DFT results

We ran r2SCAN meta-GGA on ZrAu3 (Pmmn) ((010) biaxial strain, ε = -1.5%) and found that its unit cell dimension a is 4.768 Å, its b-axis length is 6.271 Å, its cell parameter along the c axis is 4.842 Å, its crystal density is 15.65 g/cm³, its average nearest-neighbor distance is 2.859 Å and its shortest center-to-vertex distance in the Au coordination polyhedron is 2.853 Å. Measurements on ZrAu3 (Pmmn) find a = 4.802 Å (polycrystal, X-ray Rietveld refinement, on the paper's own axes). We ran r2SCAN meta-GGA on TaVPd (P4mm) and found that its unit cell dimension a is 3.169 Å, its cell parameter along the c axis is 9.232 Å, its crystal density is 12.12 g/cm³, its average nearest-neighbor distance is 2.664 Å, its shortest center-to-vertex distance in the Ta coordination polyhedron is 2.699 Å and its maximum distance from Ta to its first-shell neighbors is 3.220 Å. We ran r2SCAN meta-GGA on Ta2Cr3C2N3 (P3m1) ((0001) biaxial strain, ε = -1.5%) and found that its unit cell dimension a is 2.782 Å, its cell parameter along the c axis is 13.66 Å, its crystal density is 10.59 g/cm³, its average nearest-neighbor distance is 2.067 Å, its shortest center-to-vertex distance in the Ta coordination polyhedron is 2.199 Å and its maximum distance from Ta to its first-shell neighbors is 2.239 Å. We ran r2SCAN meta-GGA on B2 PdIn ((111) biaxial strain, ε = -3%) and found that its unit cell dimension a is 3.247 Å, its crystal density is 10.76 g/cm³, its average nearest-neighbor distance is 2.770 Å, its shortest center-to-vertex distance in the In coordination polyhedron is 2.770 Å, its maximum distance from In to its first-shell neighbors is 2.936 Å and its lattice strain Δd/d0 of the (111) planes is 3.615 %. When unstrained PdIn (CsCl type, Pm-3m) is measured, a = 3.22 Å. We ran r2SCAN meta-GGA on CoPt5Zn4 (P4/mmm) ((001) biaxial strain, ε = -0.5%) and found that its unit cell dimension a is 2.805 Å, its cell parameter along the c axis is 17.73 Å, its crystal density is 15.42 g/cm³, its average nearest-neighbor distance is 2.656 Å, its shortest center-to-vertex distance in the Pt coordination polyhedron is 2.638 Å and its maximum distance from Pt to its first-shell neighbors is 2.805 Å. We ran r2SCAN meta-GGA on Ta5Nb2 (I4/mmm) ((001) biaxial strain, ε = -1.5%) and found that its unit cell dimension a is 3.253 Å, its cell parameter along the c axis is 23.56 Å, its crystal density is 14.53 g/cm³, its average nearest-neighbor distance is 2.846 Å, its shortest center-to-vertex distance in the Ta coordination polyhedron is 2.848 Å and its maximum distance from Ta to its first-shell neighbors is 2.858 Å. When TiMoGe (Pnma) is calculated with r2SCAN meta-GGA, the unit cell dimension a is 6.789 Å, the b-axis length is 3.398 Å, the cell parameter along the c axis is 8.224 Å, the crystal density is 7.579 g/cm³, the average nearest-neighbor distance is 2.567 Å and the shortest center-to-vertex distance in the Ge coordination polyhedron is 2.529 Å. When ScBiFe2O6 (R3) (FM state) is calculated with r2SCAN meta-GGA, the unit cell dimension a is 5.398 Å, the cell parameter along the c axis is 14.02 Å, the crystal density is 6.499 g/cm³ and the average nearest-neighbor distance is 2.005 Å. When ZrNiAs (Cmcm) ((001) biaxial strain, ε = -0.8%) is calculated with r²SCAN+D3(BJ), the unit cell dimension a is 3.585 Å, the b-axis length is 13.90 Å, the cell parameter along the c axis is 3.977 Å, the crystal density is 7.532 g/cm³, the average nearest-neighbor distance is 2.376 Å and the shortest center-to-vertex distance in the As coordination polyhedron is 2.212 Å. When CeRu2P2 (I4/mmm) is calculated with DFT (PBEsol), the unit cell dimension a is 4.025 Å, the cell parameter along the c axis is 9.651 Å, the crystal density is 8.586 g/cm³ and the average nearest-neighbor distance is 2.498 Å. When it is measured, a = 4.042, c = 10.134 Å. We ran HSE06+D3 on SrSb4O6Br2 (I4/mmm) (+0.75% biaxial strain in the (001) plane) and found that its unit cell dimension a is 3.808 Å, its cell parameter along the c axis is 32.23 Å, its crystal density is 5.901 g/cm³, its average nearest-neighbor distance is 2.329 Å, its shortest center-to-vertex distance in the Br coordination polyhedron is 3.095 Å and its maximum distance from Br to its first-shell neighbors is 4.127 Å. We ran DFT (PBEsol) on CoRu2Sb (Fm-3m) and found that its unit cell dimension a is 6.100 Å, its crystal density is 11.20 g/cm³, its average nearest-neighbor distance is 2.641 Å, its shortest center-to-vertex distance in the Ru coordination polyhedron is 2.641 Å and its maximum distance from Ru to its first-shell neighbors is 2.641 Å. We ran r2SCAN meta-GGA on Sn3CuAg2 (R-3c) and found that its unit cell dimension a is 7.469 Å, its cell parameter along the c axis is 16.13 Å, its crystal density is 8.122 g/cm³ and its average nearest-neighbor distance is 2.727 Å. We ran DFT (PBEsol) on KO2Cl (Cmcm) and found that its unit cell dimension a is 6.074 Å, its b-axis length is 6.346 Å, its cell parameter along the c axis is 7.368 Å, its crystal density is 2.492 g/cm³ and its average nearest-neighbor distance is 1.880 Å. Measurements on KO2Cl (Cmcm) find a = 6.145, b = 6.38, c = 7.375 Å (293 K, diffraction, on the paper's own axes). We ran HSE06 hybrid DFT on BaCaMnO4 (I4mm) and found that its unit cell dimension a is 3.797 Å, its cell parameter along the c axis is 12.82 Å, its crystal density is 5.327 g/cm³, its average nearest-neighbor distance is 2.072 Å, its shortest center-to-vertex distance in the Ca coordination polyhedron is 2.446 Å and its maximum distance from Ca to its first-shell neighbors is 2.856 Å. We ran r2SCAN meta-GGA on AlGaTe2 (P4/nmm) and found that its unit cell dimension a is 4.141 Å, its cell parameter along the c axis is 11.72 Å, its crystal density is 5.818 g/cm³, its average nearest-neighbor distance is 2.882 Å, its shortest center-to-vertex distance in the Al coordination polyhedron is 2.844 Å and its maximum distance from Al to its first-shell neighbors is 2.929 Å.